At the r²SCAN level, Sm3AlC (Pm-3m) shows a density of states within about 0.4 eV of the Fermi energy of 1.967 states/eV per atom, a spin polarisation near the Fermi level of 50.66 % and a maximum atom-resolved spin moment of 5.312 μ_B. At the HSE level, ordered Hf0.75Zr0.25CoNiZn (No. 215) (remark: doubtful: it includes the strain energy of another functional's geometry) shows a formation energy from the elements of -0.2 eV/atom. According to HSE, Ge substituting for Si in a sheet of ScSiSe3 (1 in 8) has a calculated largest gap near EF of 2.153 eV and a calculated energy gap between occupied and unoccupied states of 2.153 eV. At the r²SCAN level, HfTiAuCu(110) surface (No. 99) (11.6 Å thick film) shows a density of states within about 0.2 eV of the Fermi energy of 0.666 states/eV per atom. According to r²SCAN, a neutral vacancy on the Te sublattice (site 4 of 6) in Cd4Zn3SeTe6 (No. 160) (42-atom supercell, referenced to the pure elements) has a defect formation energy of 2.6 eV. At the LDA level, Cu2VSe2S2 (Cmm2) shows a density of states within about 0.4 eV of the Fermi energy of 0.630 states/eV per atom. According to r²SCAN, substitutional Cs on the Ba site in BaSn2Ge2 (No. 139) (on 1 of 5 sublattice sites) has a cell length a of 5.009 angstrom, a cell parameter along the c axis of 11.53 angstrom, a ⟨d⟩ from the doped site to its 16 NNs of 3.841 angstrom and a ΔV_atom/V_atom of 1.078 %. According to GGA-PBEsol, Y5ScN6 (C2/m) has a softest optical mode frequency at q = 0 (negative if unstable) of 113.0 cm^-1. According to HISS, the (110) surface of NaBi3O4Br2 (Amm2) (3.9 Å film) has an electron affinity χ of 2.7 eV. At the optB88-vdW level, a sheet of SnI2 (C2/m) (2 layers) shows an ionization potential of 6.0 eV. Measurements on SnI2 (C2/m) find an ionisation energy of 5.64 eV (film, UPS). At the GGA-PBEsol level, Fr9Bi2Sb (Immm) shows a V/N of 51 Å^3/atom. According to GGA-PBEsol, ordered Hf0.75Zr0.25Fe (No. 123) has a V/N of 15 Å^3/atom. At the HISS level, L12 Ni3In (remark: doubtful: the run may have ended in a false, metastable or unconverged electronic or spin state) shows a maximum atom-resolved spin moment of 0.570 μ_B. At the r2SCAN+rVV10 level, substitutional Ni on the Co site (site 2 of 2) in Co6HfZr2Si6 (No. 139) (with 4.17% nickel) shows a density of states within about 0.4 eV of the Fermi energy of 0.496 states/eV per atom. At the LDA level, NbRh(101) surface (No. 123) (9.1 Å thick film) shows a WF of 4.9 eV. At the LDA level, Cu9Al2In (Immm) shows a density of states within about 0.4 eV of the Fermi energy of 0.261 states/eV per atom. According to MS-PBEl, MgHfSn2 (R-3m) has a density of states within about 0.2 eV of the Fermi energy of 0.386 states/eV per atom and an average electron speed at the Fermi level of 7.886 10⁵ m/s. At the r2SCAN-L level, substitutional Si on the Ga site in Pt2Ga2Al (No. 164) (on 1 of 18 sublattice sites) (remark: doubtful: it includes the strain energy of another functional's geometry) shows a substitutional energy of 0.6 eV. According to r²SCAN, SnSi3O8 (P3m1) has an effective mass of electrons of 0.79 m_e. At the PET-OMAD-S (machine-learned potential) level, TaAu5 (No. 123) (remark: without LO-TO splitting) shows a highest-frequency Γ mode without LO–TO splitting of 165 cm^-1. According to optB88-vdW, ordered Ga0.8Al0.2P0.6As0.4(11-20) surface (No. 160) (3.9 Å thick film) has an ionization potential of 5.7 eV. According to SOGGA, SrAgCu2Sb2(10-10) surface (No. 164) (7.6 Å thick film) (remark: doubtful: it includes the strain energy of another functional's geometry) has a surface energy γ of 0.9 J/m2. At the r²SCAN level, Mg substituting for In (site 1 of 2) in Ca2In3 (Fdd2) (1 in 18) shows a cell length a of 10.95 angstrom, a b-axis length of 16.24 angstrom, a cell parameter along the c axis of 6.396 angstrom, a ⟨d⟩ from the doped site to its 10 NNs of 3.333 angstrom and a ΔV_atom/V_atom of 0.495 %. According to r2SCAN+rVV10, theta-tantalum nitride(11-20) surface (4.4 Å thick film) has a WF of 4.4 eV. Experiment gives TaN (phase not stated) a work function of 4.3 eV (film, approximate, gate metal). According to r²SCAN, YPt6Ga (P4/mmm) has a cell length a of 4.039 angstrom and a cell parameter along the c axis of 7.887 angstrom. At the r²SCAN level, La2Pd3Zn4Al (No. 115) shows a density of states within about 0.4 eV of the Fermi energy of 0.528 states/eV per atom. According to r²SCAN, Hf2ZrCoNi2Al3 (No. 38) has a formation energy from the elements of -0.6 eV/atom. According to SevenNet-0 (machine-learned potential), Sr4SnP(101) surface (No. 123) (8.7 Å thick film) has a surface energy γ of 0.3 J/m2. At the GGA-PBEsol level, substitutional As on the Nb site in Nb3S4 (No. 176) (on 1 of 12 sublattice sites) shows a substitutional energy of 3.7 eV. At the DD-r2SCANH level, a neutral Cl interstitial in RbLi2YCl6 (No. 148) (40-site supercell) (remark: doubtful) shows a calculated largest gap near EF of 4.928 eV. At the GGA-PBEsol level, Pd5Ag2(001) surface (No. 15) (3.6 Å thick film) shows a density of states within about 0.2 eV of the Fermi energy of 1.535 states/eV per atom. At the GGA-PBEsol level, substitutional Mn on the Bi site in bismuth oxytelluride (No. 139) (on 1 of 10 sublattice sites) shows a density of states within about 0.4 eV of the Fermi energy of 0.071 states/eV per atom, a spin polarisation near the Fermi level of -3.19 %, a cell spin magnetic moment of 4.002 μ_B and a maximum atom-resolved spin moment of 3.148 μ_B.